Formula & Symmetry & System & Theory & Remark & Mean atomic volume [Å3/atom] & experiment \\
\hline
CsSe4TlY2 & P-6m2 & - & PET-MAD-S 1.6 (machine-learned potential) & - & 30.9 & - \\
PbGe2SSe2 & Imm2 & - & DFT (PBEsol) & - & 23.3 & - \\
Mg4Pt2SrY & Amm2 & +2% uniaxial strain along [100] & MACE-MPA-0 (machine-learned potential) & - & 23.4 & - \\
MnO8Sc2Te & Cmmm & no spin & r2SCAN+rVV10 & - & 11.1 & - \\
HfNb2Si2C5 & R3m & - & PET-OMAD-S (machine-learned potential) & - & 12.9 & - \\
AgCo4Ru5 & P4/mmm & -1% uniaxial strain along [100] & r2SCAN meta-GGA & doubtful & 12.7 & - \\
CO2 & Pbcn & - & r2SCAN+D3(BJ) & doubtful: two programs disagree under rVV10 & 14.3 & CO2 (Pa-3): volume = 14.82 Å³/atom (150 K, diffraction) \\
ordered ZnS0.25Se0.5Te0.25 & Pmm2 & at 1 GPa & DFT-LDA & - & 21.5 & - \\
Ca2Cu2O2S2Zn & I4/mmm & -1.5% biaxial strain in the (100) plane & DFT (PBEsol) & - & 13.9 & - \\
MgCoAu2B & P4/mmm & - & DFT (PBEsol) & - & 14.3 & - \\
L10 AuCu & P4/mmm & -1.5% biaxial strain in the (100) plane & r2SCAN+SOC & - & 14.3 & unstrained AuCu (P4/mmm): volume = 14.39 Å³/atom (diffraction) \\
ordered Si0.5Sn0.5 & P-3m1 & - & DFT-LDA & - & 26.1 & - \\